Li2AlGaI8 in C2 (-0.75% uniaxial strain along [001]) was studied in DD-PBE0, where its theoretical band gap equals 4.9 eV. Ba2PtH4 in I4/mmm was studied in BLYP+D3(BJ)-ATM, where its lowest optical phonon at the zone centre (negative if imaginary) equals 63.57 cm⁻¹, its mean electronic relative permittivity equals 6.339, its long-wavelength refractive index (mean over directions) equals 2.518 and its birefringence (extraordinary less ordinary index) equals -0.228. Within PBEsol, Au5Cu in Pmmm is found to have a resistivity at 300 K of 3 μΩ cm. Within vdW-DF-cx, BaCa2S3 in P-3m1 is found to have a mean electron mass of 0.42 electron masses. Pt5Pd in Cmmm (+1.5% shear strain between [001] and [100]) was studied in r2SCAN (remark: without LO-TO splitting), where its top optical phonon equals 200 cm⁻¹. WMo in C2/m (on the lattice of TaMo) was studied in PBEsol, where its density of states within about 0.2 eV of the Fermi level equals 0.548 states/eV per atom, its Drude plasma energy (mean over directions) equals 7.306 eV and its resistivity times mean free path, ρλ (mean over directions) equals 7.907 10⁻¹⁶ Ω m². Be8Se7O in P3m1 was studied in PBEsol, where its mean electron mass equals 0.36 electron masses. TaPO5 in P4/nmm was studied in TASK, where its theoretical smallest direct gap equals 5.361 eV. Within PBEsol, LiTaIrGa in F-43m (remark: without LO-TO splitting) is found to have a top optical phonon of 433 cm⁻¹. BeO in P63/m was studied in HSE06, where its theoretical smallest direct gap equals 8.250 eV. Experiment gives BeO (wurtzite, P63mc) a band gap of 10.6 eV. SnPd2Cu in Fm-3m was studied in MS0, where its volume equals 15 Å³ per atom. Within PBEsol, VFeCoSi in F-43m is found to have a density of 7.384 g/cm³, a mean distance to the nearest neighbour of 2.419 Å, a lattice constant a of 5.586 Å and a mean distance from the V site to its 8 nearest neighbours of 2.419 Å. Within HSE12, YNiGe2 in R-3m is found to have a lowest optical phonon at the zone centre (negative if imaginary) of 143.7 cm⁻¹. CsLiMgO2 in C2/m was studied in HSE06, where its volume equals 15 Å³ per atom. Ge2STe in Cm (+0.5% biaxial strain in the (100) plane) was studied in PBEsol, where its lattice constant a equals 7.111 Å, its lattice constant b equals 4.000 Å, its lattice constant c equals 6.833 Å, its density equals 5.528 g/cm³, its mean distance to the nearest neighbour equals 2.592 Å and its shortest distance from Ge to its first shell of neighbours equals 2.492 Å. SnPbYI7 in Cm was studied in r2SCAN, where its hole mass (harmonic mean over directions) equals 1.602 m_e. Within HSE06, K2CuIrH6 in P-3m1 (+1% biaxial strain in the (0001) plane, other dimensions held) is found to have a lowest optical phonon at the zone centre (negative if imaginary) of -36.13 cm⁻¹. Within PBEsol, Y3Ni2Au in P4/mmm is found to have a density of states within about 0.2 eV of the Fermi level of 0.733 states/eV per atom, a shear modulus (Hill average) of 34.92 GPa, a Young's modulus (Hill average) of 93.19 GPa, an elastic constant C11 of 137.8 GPa, an elastic constant C12 of 68.10 GPa and an elastic constant C13 of 71.18 GPa. Within r2SCAN, TaMnRh2 in P4/mmm (remark: doubtful: it relaxed to a cell whose proportions differ from the given one's by over 8%) is found to have a density of states within about 0.4 eV of the Fermi level of 0.477 states/eV per atom, a spin polarisation near the Fermi level of -66.33 %, a highest zone-centre vibration of the computed cell of 249.1 cm⁻¹ and a largest spin moment on one atom of 3.828 μB. Within GW (G0W0@HSE06), HfSe2 in R-3m is found to have a theoretical band gap of 1.4 eV. As measured, HfSe2 (phase not stated) has a band gap of 1.13 eV (single crystal, 298 K, indirect, E perpendicular to c, optical transmission). Within LDA (VWN), W2TiMoTe8 in P3m1 is found to have a density of states within about 0.4 eV of the Fermi level of 0.295 states/eV per atom. CaMg2Hg2 in I4/mmm (on the lattice of CaMg2Au2) was studied in HSE06, where its lowest optical phonon at the zone centre (negative if imaginary) equals 57.86 cm⁻¹. Within SCAN+rVV10, InB4N5 in Imm2 (at 4.5 GPa) is found to have a volume of 7 Å³ per atom. Within AK13, Cd3Zn3S5Se in P3m1 (on the lattice of Mg3Zn3S5Se) is found to have a theoretical smallest direct gap of 2.998 eV. Within r2SCAN, KCuCl2 in R-3m (-1% biaxial strain in the (0001) plane) is found to have a lowest optical phonon at the zone centre (negative if imaginary) of 88.33 cm⁻¹, a mean electronic relative permittivity of 2.263, a long-wavelength refractive index (mean over directions) of 1.504 and a birefringence (extraordinary less ordinary index) of 0.126. LaBiO2Se in I4mm (on the lattice of LaBiO2Te) was studied in PBEsol (remark: doubtful: two programs disagree under PBEsol), where its mean electronic relative permittivity equals 9.074 and its long-wavelength refractive index (mean over directions) equals 3.012. Within HSE06, Ti4Ru3Cu in Pmmm is found to have a density of states within about 0.2 eV of the Fermi level of 0.452 states/eV per atom. W4SeTe7 in Cm (-1.6% uniaxial strain along [001]) was studied in HSE06, where its theoretical smallest direct gap equals 1.345 eV. Within HSE06, TaZrCrRu in P4mm (on the lattice of TaNbCrRu) is found to have a lowest optical phonon at the zone centre (negative if imaginary) of 133.9 cm⁻¹. ZrWSi in Fmmm was studied in r2SCAN, where its density of states within about 0.2 eV of the Fermi level equals 0.629 states/eV per atom, its Drude plasma energy (mean over directions) equals 3.609 eV and its resistivity times mean free path, ρλ (mean over directions) equals 15.35 10⁻¹⁶ Ω m². Within HSE06, PtNi5 in P-6m2 (remark: doubtful: the cell isn't fully relaxed) is found to have an energy of formation of 0.0 eV per atom. Within PBEsol, NaLi2Nb3O6 in Cm is found to have a longitudinal speed of sound in a polycrystal of 6.918 km/s, a transverse speed of sound in a polycrystal of 3.893 km/s and an elastic Debye temperature of 597.2 K.